DFT results

PtTiS$_{2}$Se$_{2}$ (P$\bar{3}$m1) was studied in rVV10, where its volume equals 21.2 A^3/atom.
Within r2SCAN+SOC, MoW$_{2}$V$_{2}$Ta (Amm2) is found to have a calculated E$_{g}$ of 0.00 eV.
Within DFT (r2SCAN), alpha-GeTe (R3m) (+5.4% shear strain between [11-20] and [1-100]) is found to have an average nearest-neighbor distance ⟨d$_{NN}$⟩ of 2.779 angstrom, a min. Te–1NN distance of 2.779 angstrom and a d$_{max}$ from Te to its first coordination shell of 3.361 angstrom.
Within DFT (PBEsol), BSiAsN$_{4}$ (R3) is found to have a calculated E$_{g}$ of 3.65 eV.
Within BEEF-vdW, Cu3Ag3Al2 (P-62m) is found to have a mean density of states in a window of roughly ±0.2 eV centred on E$_{F}$ of 0.229 states/eV per atom.
Within PET-OMat-S (machine-learned potential), BiInK$_{2}$Br$_{6}$ (R3) is found to have an incompressibility of 13 GPa.
Zn$_{2}$Cd$_{3}$SeTe$_{4}$ (R3m) was studied in Stillinger-Weber (force field), where its volume equals 30.4 A^3/atom.
Within HISS, CdAlLa$_{2}$ (P4/mmm) is found to have a volume of 29.2 A^3/atom.
When SnCu2S3 (Cc) is measured, the volume is 20.11 Å³/atom (diffraction). Within DFT (r2SCAN), SnCu$_{2}$S$_{3}$ (Imm2) is found to have a volume of 20.0 A^3/atom.
Within hybrid DFT (HSE06), Pt$_{4}$Mn (I4/m) (remark: not the ground state) is found to have a second-order elastic constant C$_{13}$ of 185.9 GPa, a second-order elastic constant C$_{33}$ of 297.8 GPa, a second-order elastic constant C$_{44}$ of 106.6 GPa, a maximum spin magnetic moment on a single atom of 4.381 μB, a ν$_{H}$ of 0.338 and a longitudinal acoustic velocity (polycrystalline average) of 4.250 km s⁻¹.
Within BLYP+D3(BJ), cubic YbCsCl$_{3}$ (uniaxial strain ∥ [110]: +2.4%) (remark: without LO-TO splitting) is found to have a highest optical phonon frequency at Γ of 243 cm⁻¹.
Pt$_{2}$ZrS$_{5}$Se (Cm) was studied in r2SCAN+rVV10, where its formation energy per atom equals -0.87 eV/atom.
Ni$_{2}$Nb (I4/mmm) was studied in vdW-DF3-opt1, where its mean density of states in a window of roughly ±0.2 eV centred on E$_{F}$ equals 0.595 states/eV per atom and its average Fermi velocity equals 3.409 10⁵ m/s.
Within DFT (LDA), Sr2SCl2 (P-3m1) is found to have a m$_{h}$* (harmonic average over directions) of 1.165 m_e.
Cd$_{4}$SSe$_{3}$ (Pm) (under biaxial strain of -1.6% in the (001) plane) was studied in hybrid DFT (HSE06) (remark: without LO-TO splitting), where its highest optical phonon frequency at Γ equals 267 cm⁻¹.
Within TASK, InAlGa2Sb4 (Amm2) is found to have a calculated minimum direct energy gap of 0.814 eV.
Within DFT (PBEsol), In2AlGaP3As (Cm) (+0.5% biaxial strain in the (010) plane) is found to have a calculated minimum direct energy gap of 0.870 eV.
Within PET-OMAD-S (machine-learned potential), PdHfSi (Pnma) is found to have a VRH shear modulus G of 90.02 GPa, a Young's modulus (Voigt–Reuss–Hill average) of 228.6 GPa, a ν$_{H}$ of 0.269, a longitudinal acoustic velocity (polycrystalline average) of 5.096 km s⁻¹, a transverse wave speed c$_{T}$ in a polycrystalline solid of 2.863 km s⁻¹ and a Debye temperature from elastic constants of 378.2 K.
Within WC, tetragonal BrCl4Cs2OTa (#107) is found to have a volume of 28.5 A^3/atom.
BaCa3S4 (Cmmm) was studied in DFT (r2SCAN), where its formation energy per atom equals -2.41 eV/atom.
Within MACE-MPA-0+D3(BJ) (machine-learned potential), SnZrTiS$_{6}$ (Cm) is found to have a volume of 21.1 A^3/atom.
Cu$_{3}$Sc$_{4}$ (R$\bar{3}$m) (cell parameters taken from Sc$_{4}$Ir$_{3}$) was studied in DFT (LDA), where its mean density of states in a window of roughly ±0.2 eV centred on E$_{F}$ equals 1.097 states/eV per atom.
GeSbO$_{2}$I (I4mm) was studied in SevenNet-0 (machine-learned potential) (remark: without LO-TO splitting), where its highest optical phonon frequency at Γ equals 425 cm⁻¹.
GaZnTiHf (I$\bar{4}$m2) was studied in WC, where its mean density of states in a window of roughly ±0.2 eV centred on E$_{F}$ equals 0.804 states/eV per atom and its average Fermi velocity equals 3.351 10⁵ m/s.
Within DFT (r2SCAN), PtCoW$_{2}$ (Pmm2) is found to have a resistivity ρ at 300 K of 13.0 μΩ·cm.
Within DFT (PBEsol), In$_{8}$PAs$_{6}$Sb (R3m) is found to have an incompressibility of 55 GPa.
Within SCAN, Ni$_{2}$ZrSb (P6$_{3}$/mmc) is found to have a volume of 15.6 A^3/atom.
Within DFT (PBEsol), PbSn2ZnS4 (Cm) (-1.5% biaxial strain in the (100) plane) (remark: doubtful) is found to have a static dielectric constant of 34.6.
Ga$_{2}$AlLa$_{3}$Ba$_{3}$Si$_{3}$ (C2) was studied in rVV10 (remark: doubtful: it includes the strain energy of another functional's geometry), where its formation energy per atom equals -0.44 eV/atom.
ZnRh$_{2}$Zr (Fm$\bar{3}$m) was studied in HSEsol+SOC, where its volume equals 14.9 A^3/atom.
Within DFT (PBEsol), D019 WCo3 (P63/mmc) (-3% biaxial strain in the (0001) plane) (remark: without LO-TO splitting) is found to have a highest optical phonon frequency at Γ of 350 cm⁻¹.
Within hybrid DFT (HSE06), AlZnLa (P4/nmm) is found to have a mean density of states in a window of roughly ±0.2 eV centred on E$_{F}$ of 0.678 states/eV per atom.